Simulation summary

Crystal & Symmetry & System & Theory & Volume [Å³/atom] & experiment \\
\hline
GeSi$_{2}$ & Imm2 & - & GFN1-xTB (tight binding) & 22.7 & - \\
CuAu-I ordered As$_{2}$GaIn & - & under 1.5 GPa & PET-MAD-S 1.6+D3(BJ) (machine-learned potential) & 24.6 & - \\
10H-CSi & P3m1 & uniaxial [1$\bar{1}$00] strain of +1.2% & GFN1-xTB (tight binding) & 11.4 & unstrained CSi (P3m1): volume = 10.34 Å³/atom (diffraction) \\
rutile O$_{2}$Sn & - & - & CHGNet 0.3.0 (machine-learned potential) & 12.6 & volume = 11.92 Å³/atom (diffraction) \\